Within HSE, Cu2ZnSnSe4 (I-42m) is found to have a calculated bandgap energy of 0.69 eV. Experiment gives Cu2ZnSnSe4 (I-4) a band gap of 1.0 eV (direct).
orthorhombic Sc5Ni2Au3Sn3Bi2 (Imm2) was studied in HSE, where its calculated bandgap energy equals 0.00 eV.
Within HSE, Ba4HfAs4 (P-43n) is found to have a calculated bandgap energy of 1.75 eV.
orthorhombic PbPtSe3 (Pnma) was studied in HSE, where its calculated bandgap energy equals 0.52 eV.
Within HSE, orthorhombic CsRbCdSnTe4 (Fdd2) is found to have a calculated bandgap energy of 1.61 eV.
Within HSE, triclinic Cd2Se7O16 (P1) is found to have a calculated bandgap energy of 4.53 eV.
KReO4 (I41/amd) was studied in HSE, where its calculated bandgap energy equals 5.82 eV.
monoclinic AgZnInTe3 (Cm) was studied in HSE, where its calculated bandgap energy equals 1.01 eV.
Within GW (G0W0@r2SCAN), BeAl3As3Te (R3m) (start: r²SCAN) is found to have a calculated bandgap energy of 2.42 eV.
Within r²SCAN, monoclinic AgCuIn2S4 (Pc) is found to have a calculated bandgap energy of 0.54 eV.
trigonal SrMg2N2 (P-3m1) was studied in HSE, where its calculated bandgap energy equals 2.95 eV.
Within PBE0, orthorhombic Lu2O3 (Immm) is found to have a calculated bandgap energy of 4.73 eV. Experiment gives Lu2O3 (Ia-3) a band gap of 5.79 eV (optical spectra).
trigonal Al4Rh2O9 (P-3c1) was studied in HSE, where its calculated bandgap energy equals 3.94 eV.
Within HSE, triclinic LiMoOBr2F3 (P-1) is found to have a calculated bandgap energy of 2.15 eV.
Within DD-RSH-CAM with spin-orbit coupling, monoclinic Bi2O3 (C2/c) is found to have a calculated bandgap energy of 3.64 eV. Measurements on Bi2O3 (α, monoclinic, P21/c) find a band gap of 2.8 eV.
tetragonal LiCaCuSiS4 (I-4) was studied in DD-RSH-CAM with spin-orbit coupling, where its calculated bandgap energy equals 3.71 eV.
Within HSE, CuZn2InS4 (I-4) is found to have a calculated bandgap energy of 2.02 eV.
Tl2Pb2VO5 (P21/m) was studied in r2SCAN+U, where its calculated bandgap energy equals 1.06 eV.
hexagonal Cs3MgTiBr9 (P6322) was studied in DD-r2SCANH with spin-orbit coupling, where its calculated bandgap energy equals 4.09 eV.
rhombohedral HgSn2Se3 (R3m) was studied in HSE, where its calculated bandgap energy equals 0.51 eV.
Within DD-RSH-CAM with spin-orbit coupling, Mg3TeSe2 (Cc) is found to have a calculated bandgap energy of 3.89 eV.
LuYGaSbO7 (Imma) was studied in G0W0 with spin-orbit coupling, where its calculated bandgap energy equals 5.01 eV.
Ba5SrTe2O12 (I41/a) was studied in HSE, where its calculated bandgap energy equals 5.22 eV.
CO2-I was studied in HSE, where its calculated bandgap energy equals 8.53 eV.
Within HSE06+D3, tetragonal CdIn2SnP4 (I-4) is found to have a calculated bandgap energy of 1.34 eV.
Within HSEsol, monoclinic Ir2Si3S (P21) is found to have a calculated bandgap energy of 0.12 eV.
Within r²SCAN, hexagonal VWIr6 (P-6m2) is found to have a calculated bandgap energy of 0.00 eV.
Within HSE, rhombohedral Li7I6Br (R3) is found to have a calculated bandgap energy of 5.39 eV.
tetragonal CdZnI4 (I-4) was studied in r2SCANh, where its calculated bandgap energy equals 3.78 eV.
Within r2SCAN+rVV10, tetragonal Mg4Cu3AgSb4 (I-4c2) is found to have a calculated bandgap energy of 0.40 eV.
cubic Lu5Zr3Co16 (P-43m) was studied in r²SCAN, where its calculated bandgap energy equals 0.00 eV.
trigonal Y3Ag3Bi4 (P3m1) (no spin) was studied in r2SCAN+rVV10, where its calculated bandgap energy equals 0.00 eV.